- NaTaN2 (space group #122), (110) slab, 7.5 Å film: HSE06 hybrid DFT theoretical band-gap energy 1.92 eV
- PdAu4Ag4 (space group #139), (110) slab, 12.2 Å film: r2SCAN+SOC theoretical band-gap energy 0.00 eV
- Ta4In (space group #87): N12-SX theoretical band-gap energy 0.00 eV
- AlCl3 (space group #148), 2D form, 2 layers: HSE06+D3 theoretical band-gap energy 7.06 eV
- LaYS2 (space group #166), (11-20) slab, 3.9 Å film: HSE06 hybrid DFT theoretical band-gap energy 0.00 eV
- PdAu3Al (space group #12), (001) slab, 18.4 Å film: DFT (PBEsol) theoretical band-gap energy 0.00 eV
- Al3PAs2 (space group #119), (100) slab, 6.0 Å film: GW (G₀W₀@PBEsol) theoretical band-gap energy 1.30 eV
- AuBi (space group Fm-3m), (110) surface, 14.4 Å film: r2SCAN+SOC theoretical band-gap energy 0.00 eV
- Li2BeGeSe4 (space group #82): r2SCAN meta-GGA theoretical band-gap energy 2.30 eV
- galena (PbS) (space group Fm-3m): DFT-LDA theoretical band-gap energy 0.25 eV [experiment: band gap = 0.41 eV (powder, diffuse reflectance)]
- Zn6GeO8 (space group #225): PBE0 theoretical band-gap energy 3.81 eV
- Zn2Cd2S3Se (space group Pmm2): TASK theoretical band-gap energy 2.78 eV
- NbInS2, (11-20)-oriented slab, about 8 Å thick, with Ta for the outermost Nb: HSE06 hybrid DFT theoretical band-gap energy 0.00 eV
- MgLaNi2As2 (space group #164): HSE06 hybrid DFT theoretical band-gap energy 0.00 eV
- Y6NiPt3Ag6 (space group #174): DFT (PBEsol) theoretical band-gap energy 0.00 eV
- VWC2 (space group #123): vdW-DF-cx theoretical band-gap energy 0.00 eV
- LaPdCuSn2 (space group #11), (010) slab, 6.7 Å film: r2SCAN+SOC theoretical band-gap energy 0.00 eV
- Cs2P3 (space group Fmmm): PBEsol+D3(BJ) theoretical band-gap energy 0.61 eV
- Cr3Ru (space group P4/mmm), (110) surface, 4.0 Å film: r2SCAN meta-GGA (remark: doubtful) theoretical band-gap energy 0.00 eV [experiment: bulk Cr3Ru (Cr3Si type, Pm-3n): band gap = 0 eV (a metal, no gap)]
- Ag7Cu2 (space group #148): r2SCAN meta-GGA theoretical band-gap energy 0.00 eV
- Ge2S2SeTe (space group Pm): rev-vdW-DF2 theoretical band-gap energy 0.00 eV
- Ta2VO6 (space group #8): HSE06 hybrid DFT theoretical band-gap energy 0.84 eV
- YbMn2Ge2 (space group #139): HISS theoretical band-gap energy 0.00 eV
- Sc6NiZn5 (space group Cmmm), (010) surface, 20.8 Å film: SOGGA theoretical band-gap energy 0.00 eV